PBE gives the titanium tin oxide Ti₃SnO₈ (space group #148) a cell volume per atom of 10.2 Å^3/atom.
optB86b-vdW predicts that the neutral point defect V(Nb) in niobium sulfide NbS₂ (space group #194) (S-rich case, periodic cell with 24 atoms) (remark: doubtful: it includes the strain energy of another functional's geometry) has an E_f of 1.98 eV.
r²SCAN+D3(BJ) gives VMo₃Te₄S₄ (space group #6) a cell volume per atom of 21.3 Å^3/atom.
LDA gives a neutral Ag vacancy (site 2 of 2) in Ag2AlGaTe4 (space group I-4) (32-atom cell, from the pure elements) (remark: doubtful: it includes the strain energy of another functional's geometry) an E_f of 0.82 eV.
PBE predicts that the neutral point defect V(Sb) in A7 Sb ((0001)-oriented, in-plane biaxial strain of -2%, supercell size 32 atoms) has a density of states within about 0.4 eV of the Fermi energy of 0.349 states/eV per atom.
PBE predicts that a (100) slab of intermetallic TaMo (space group #65) (slab thickness = 11.2 Å) (remark: doubtful: it includes the strain energy of another functional's geometry) has a surface formation energy of 3.27 J/m2.
HSE06@PBE predicts that a (110) slab of Ga₂Al₂PN₃ (space group #42) (slab thickness = 11.9 Å) has a calculated minimum direct energy gap of 1.840 eV.
PBE predicts that the copper silver oxide CuAg₃O₂ (space group #166) has a mass density of 6.740 g/cc, a mean nearest-neighbour (NN) spacing of 1.965 Å, a cell parameter a of 6.997 Å, a length of lattice vector c of 7.306 Å, a mean separation ⟨d⟩ between copper and its 2 closest neighbors of 1.819 Å and a mean separation ⟨d⟩ between silver and its 2 closest neighbors of 2.112 Å.
rev-vdW-DF2 predicts that the neutral point defect V(S) (site 1 of 4) in niobium tungsten tin sulfide NbW₂SnS₈ (space group #187) (36-atom simulation cell) has a density of states within about 0.4 eV of the Fermi energy of 0.309 states/eV per atom.
PBEsol predicts that TiO₂-II has a cell parameter a of 4.541 Å, a length of lattice vector b of 5.498 Å, a length of lattice vector c of 4.886 Å, a mass density of 4.349 g/cc, a mean nearest-neighbour (NN) spacing of 1.871 Å and a shortest interatomic contact of 1.871 Å. Experimentally, TiO2 (Pbcn) has a = 4.531, b = 5.501, c = 4.906 Å (powder, on the paper's own axes) and a density of 4.37 g/cm³ (srilankite).
HSE06+D3(BJ) predicts that chalcopyrite CdGeAs₂ has a calculated minimum direct energy gap of 0.452 eV. Experimentally, it has a band gap of 0.53 eV (0 K).
PBE+rVV10L gives Ca2HfRuO6 (space group I4/m) a formation energy from the elements of -2.64 eV per atom.
PBEsol predicts that the (111) surface of Cs2GeI6 (space group Fm-3m) (6.5 Å film) has a surface formation energy of 0.07 J/m2.
PBE+D3(BJ) gives a neutral F vacancy (next to 1 Ba and 2 Sr) in BaSrF4 (space group Pmn21) (24-atom cell) a calculated width of the largest electronic gap close to EF of 5.272 eV and a calculated HOMO-LUMO energy gap ΔEHL of 0.000 eV.
PBEsol gives the point defect C(P) (site 4 of 6) in ordered In₀.₅Ga₀.₅P (space group #6) (1 in every 12 substituted) a cell parameter a of 6.809 Å, a length of lattice vector b of 3.943 Å, a length of lattice vector c of 9.741 Å, an average of the 4 shortest interatomic distances from the doping site of 2.109 Å and a relative change in mean atomic volume of -3.874 %.
PBEsol predicts that a (110) slab of ordered Sc₀.₈Al₀.₂N (space group #12) (slab thickness = 8.8 Å) has an electron affinity of 2.61 eV.